Q: What does WC give for Cu3Li (space group Pmm2) (remark: doubtful)?
A: The mean Fermi velocity is 7.865 10⁵ m/s.

Q: What does PET-OMat-S (machine-learned potential) give for CuMoO4-III (space group P-1) (-3% biaxial strain in the (010) plane) (remark: not the ground state)?
A: The volume is 11 Å³/atom.
Experiment gives unstrained CuMoO4 (P-1) a volume of 11.13 Å³/atom (diffraction).

Task: estimate the PBEsol result for RbCsH2Cl4 (space group I422) (remark: without LO-TO splitting).
Answer: highest zone-center phonon 1017 cm-1

Task: estimate the MEAM (force field) result for L12 Pd3Fe (space group Pm-3m).
Answer: volume 14 Å³/atom